Compound & Space group & System & Functional & Remark & Result & measured \\
\hline
Sn2Sb2STe4 & P-3m1 & Hg substituting for Sb, 1 in 8 & HSE06 & - & calculated largest eigenvalue gap in the neighborhood of the Fermi level 0.592 eV; calculated occupied-unoccupied gap 0.000 eV & - \\
Ti3Pt2NiSi3 & Imm2 & - & LC-ωPBE & - & calculated largest eigenvalue gap in the neighborhood of the Fermi level 5.394 eV; calculated occupied-unoccupied gap 5.394 eV & - \\
stannite Cu2ZnGeSe4 & I-42m & - & SOGGA11-X & doubtful & calculated largest eigenvalue gap in the neighborhood of the Fermi level 2.641 eV & Cu2ZnGeSe4 (I-4): band gap 1.38 eV (powder, diffuse reflectance) \\
KVCl6 & F-43m & - & PBEsol & - & calculated largest eigenvalue gap in the neighborhood of the Fermi level 0.711 eV; calculated occupied-unoccupied gap 0.711 eV & - \\
Tl2GeF6 & Fm-3m & - & r2SCANh & - & calculated largest eigenvalue gap in the neighborhood of the Fermi level 5.971 eV; calculated occupied-unoccupied gap 5.971 eV & - \\
Ga$_{4}$AlAsSb$_{4}$ & Imm2 & neutral antisite As on the Ga sublattice (site 2 of 4), 50-atom cell & HSE06 & - & calculated largest eigenvalue gap in the neighborhood of the Fermi level 0.484 eV; calculated occupied-unoccupied gap 0.484 eV & - \\
YSc2AlO6 & R3 & Sn substituting for Al, 1 in 4 & HSE06 & - & calculated largest eigenvalue gap in the neighborhood of the Fermi level 3.549 eV; calculated occupied-unoccupied gap 1.312 eV; M$_{tot}$ per cell 1 μ_B; largest local magnetic moment (spin contribution) 0.232 μ_B & - \\
ordered Cs$_{0.5}$K$_{0.5}$O & C2/c & neutral vacant K site, 32-atom cell & HSE06 & doubtful: the cell's symmetry or starting geometry may have kept it from a lower structure & calculated largest eigenvalue gap in the neighborhood of the Fermi level 2.368 eV; calculated occupied-unoccupied gap 0.564 eV; largest local magnetic moment (spin contribution) 0.210 μ_B & - \\
Ga$_{2}$AlN$_{3}$ & P3m1 & - & HLE17 & - & calculated largest eigenvalue gap in the neighborhood of the Fermi level 2.977 eV; calculated occupied-unoccupied gap 2.977 eV & Ga2AlN3 (alloy, P63mc): band gap 4.09 eV (film, photoluminescence peak) \\
SrTlSCl & R3m & neutral Sr vacancy, 28-atom cell & HSEsol & - & calculated largest eigenvalue gap in the neighborhood of the Fermi level 1.710 eV; calculated occupied-unoccupied gap 1.546 eV & - \\
ordered Mg$_{0.75}$Hg$_{0.25}$Se & Pmn2$_{1}$ & Au dopant on a Hg site, 1 in 4 & B1WC & - & calculated largest eigenvalue gap in the neighborhood of the Fermi level 1.322 eV; calculated occupied-unoccupied gap 0.803 eV; M$_{tot}$ per cell 1 μ_B; largest local magnetic moment (spin contribution) 0.271 μ_B & - \\
InAgFr$_2$Cl$_6$ & Fm-3m & point defect Pb$_{In}$, 1 in every 4 substituted & r2SCAN0 & - & calculated largest eigenvalue gap in the neighborhood of the Fermi level 2.688 eV; M$_{tot}$ per cell 1 μ_B; largest local magnetic moment (spin contribution) 0.123 μ_B & - \\